Q: What does r2SCAN meta-GGA give for K4InI3Br2 (C2/m) (+1% uniaxial strain along [010]) (remark: without LO-TO splitting)?
A: The top optical phonon is 124 cm⁻¹.

Q: What does AM05 give for NaNbS3 (R-3) (remark: without LO-TO splitting)?
A: The top optical phonon is 401 cm⁻¹.

Q: What does r2SCAN meta-GGA give for beryllium selenide (P4_2/mnm) (-1% uniaxial strain along [001]) (remark: without LO-TO splitting)?
A: The top optical phonon is 572 cm⁻¹.
As measured, BeSe (F-43m) has a highest zone-centre phonon of 501 cm⁻¹ (film, Raman scattering).

Task: estimate the r2SCAN meta-GGA result for Sr2ZnSbBi (Pmmn) (remark: without LO-TO splitting).
Answer: top optical phonon 201 cm⁻¹